## K₂PdO₂ [#36]
r2SCAN0 results
theoretical VBM–CBM gap: 4.45 eV

## Cs₄AgI₃ [#65], at 4 GPa
vdW-DF3-opt1 results
volume per atom: 41.3 Å³/atom

## TiNbNi₂Zn₂ [#164]
GAM results
volume per atom: 14.0 Å³/atom

## CsKZrF₆ [#149]
PET-MAD-S 1.6 (machine-learned potential) results
volume per atom: 23.1 Å³/atom

## NbVRh₂Pt₂Zn₂ [#21]
DFT-PBEsol results
remark: doubtful: it relaxed to a cell whose proportions differ from the given one's by over 8%
bulk elastic modulus: 234 GPa

## Sn2SiS2Se4 [P3m1]
PET-OMAD-S+D3(BJ) (machine-learned potential) results
remark: without LO-TO splitting
maximum zone-center phonon frequency (no LO-TO splitting): 448 cm^-1

## La₂InSi [#123], on the lattice of La2InGa
DFT-PBEsol results
remark: doubtful
⟨vF⟩: 2.844 10⁵ m/s

## ordered Sr₀.₅Ca₀.₅TiO₃ [#26]
DFT-r2SCAN results
lowest zone-centre optic mode frequency (negative when imaginary): 65.33 cm^-1
average high-frequency dielectric constant: 5.447
static refractive index n(0) averaged over directions: 2.334

## ScZr₂HgN [#123]
DFT (LDA) results
formation energy: -1.24 eV atom⁻¹

## Al3BN2P2 [P-4m2]
r2SCAN-L results
volume per atom: 12.8 Å³/atom

## MgBe₄S₂Se₃ [#44]
DFT-PBEsol results
formation energy: -0.94 eV atom⁻¹

## LaYAg₂Te₄ [#4]
DFT (LDA) results
formation energy: -0.93 eV atom⁻¹

## InAl₃Ga₂N₆ [#8], +1.5% biaxial strain in the (001) plane
DFT-PBEsol results
E_strained − E_unstrained: 6.268 meV atom⁻¹
average in-plane stress (tensile positive): 5.696 GPa

## Sr₂Fe₂OSe₂F₂ [#139], at 8 GPa
DFT-r2SCAN results
lowest zone-centre optic mode frequency (negative when imaginary): 95.81 cm^-1

## Ba-I, -3% biaxial strain in the (001) plane
PET-OMat-S (machine-learned potential) results
volume per atom: 62.2 Å³/atom
measured: unstrained Ba (Im-3m): volume 62.50 Å³/atom (5 K, diffraction)

## W₂B [#140], +0.75% biaxial strain in the (110) plane
DFT-HSE06 results
theoretical VBM–CBM gap: 0.00 eV
measured: unstrained W2B (I4/mcm): band gap 0 eV (a metal, no gap)